DFT results

Task: estimate the PET-OMAD-S (machine-learned potential) result for Sn2Si3C4Ge [R3m].
Answer: lowest optical phonon at the zone centre (negative if imaginary) 65.66 cm⁻¹

Q: What does HSE12s give for Te2PtS6 [C2/m]?
A: The computed band gap is 1.1 eV.

Q: What does r²SCAN+SOC give for In3AuSb4 [I-42m]?
A: The volume is 34 Å³/atom.

Q: What does DFT (PBEsol) give for AcLuS$_{3}$ [No. 63] (keeping the AcLuSe$_{3}$ lattice)?
A: The lowest optical phonon at the zone centre (negative if imaginary) is 44.47 cm⁻¹.

Task: estimate the HSE06+D3 result for montroydite (HgO) [Pnma] (-1% biaxial strain in the (001) plane).
Answer: lowest optical phonon at the zone centre (negative if imaginary) 35.91 cm⁻¹

Q: What does PET-MAD-S 1.6 (machine-learned potential) give for MgLaZnIn$_{2}$ [No. 119]?
A: The shear modulus (Hill average) is 27.81 GPa, the Young's modulus (Hill average) is 72.52 GPa, the elastic constant C11 is 82.82 GPa, the elastic constant C12 is 55.43 GPa, the elastic constant C13 is 42.65 GPa and the elastic constant C33 is 108.1 GPa.

Task: estimate the DFT (PBEsol) result for ordered BeSn$_{0.5}$Ge$_{0.5}$As$_{2}$ [No. 82] ((001)-plane biaxial strain: +1%).
Answer: lowest optical phonon at the zone centre (negative if imaginary) 83.95 cm⁻¹

Task: estimate the GFN1-xTB (tight binding) result for Ga$_{2}$AlAs$_{3}$ [No. 164].
Answer: shear modulus (Hill average) 20.65 GPa, Young's modulus (Hill average) 56.61 GPa, elastic constant C11 100.6 GPa, elastic constant C12 59.17 GPa, elastic constant C13 60.04 GPa and elastic constant C33 97.07 GPa

Q: What does DFT (r2SCAN) give for ZnInGe$_{3}$ [No. 8]?
A: The formation energy is 0.2 eV/atom.

Task: estimate the DFT (PBEsol) result for Sc$_{4}$GaAs$_{5}$ [No. 44].
Answer: lowest optical phonon at the zone centre (negative if imaginary) 22.44 cm⁻¹

Q: What does DFT (PBEsol) give for ordered Ta$_{1.5}$Nb$_{0.5}$N [No. 156]?
A: The density of states within about 0.2 eV of the Fermi level is 0.385 states/eV per atom, the shear modulus (Hill average) is 128.7 GPa, the Young's modulus (Hill average) is 334.1 GPa, the elastic constant C11 is 457.3 GPa, the elastic constant C12 is 128.7 GPa and the elastic constant C13 is 217.9 GPa.

Task: estimate the DFT (PBEsol) result for Ca$_{2}$NI [No. 194] (under 1 GPa pressure).
Answer: static dielectric constant 14

Q: What does MACE-MPA-0 (machine-learned potential) give for PtNi2Al [I-4m2]?
A: The bulk modulus is 196 GPa.

Task: estimate the MS0 result for FrRb2Ag3P2 [R-3m].
Answer: formation energy -0.4 eV/atom

Q: What does hybrid DFT (HSE06) give for α-titanium (-1% [11$\bar{2}$0] uniaxial strain)?
A: The lowest optical phonon at the zone centre (negative if imaginary) is 65.81 cm⁻¹.

Q: What does DFT (PBEsol) give for HfPtSi [No. 216]?
A: The volume is 18 Å³/atom.
When HfPtSi (Pnma) is measured, the volume is 15.91 Å³/atom (diffraction).

Task: estimate the DFT (PBEsol) result for TiVGaAl [No. 47].
Answer: formation energy -0.4 eV/atom

Task: estimate the DFT (r2SCAN) result for Ga$_{2}$AlP$_{2}$Sb [No. 119].
Answer: hole mass (harmonic mean over directions) 0.202 m_e

Task: estimate the DD-RSH-CAM result for Fr2MnCdBrCl5 [Cm].
Answer: magnetic moment 0.5 μB/atom

Task: estimate the AM05 result for ScLa2Ga3 [P4/mmm].
Answer: computed band gap 0.0 eV

Q: What does hybrid DFT (HSE06) give for CsKLiP [No. 160]?
A: The computed smallest direct gap is 0.278 eV.

Q: What does DFT (r2SCAN) give for Al$_{2}$BNP$_{2}$ [No. 8] (remark: doubtful)?
A: The electron effective mass is 0.32 m_e.

Task: estimate the DFT (r2SCAN) result for BaBO$_{3}$ [No. 1] (under 1.5 GPa pressure) (remark: without LO-TO splitting).
Answer: highest zone-center phonon 1425 cm-1

Task: estimate the WC result for IrCuAl$_{2}$ [No. 225].
Answer: computed band gap 0.0 eV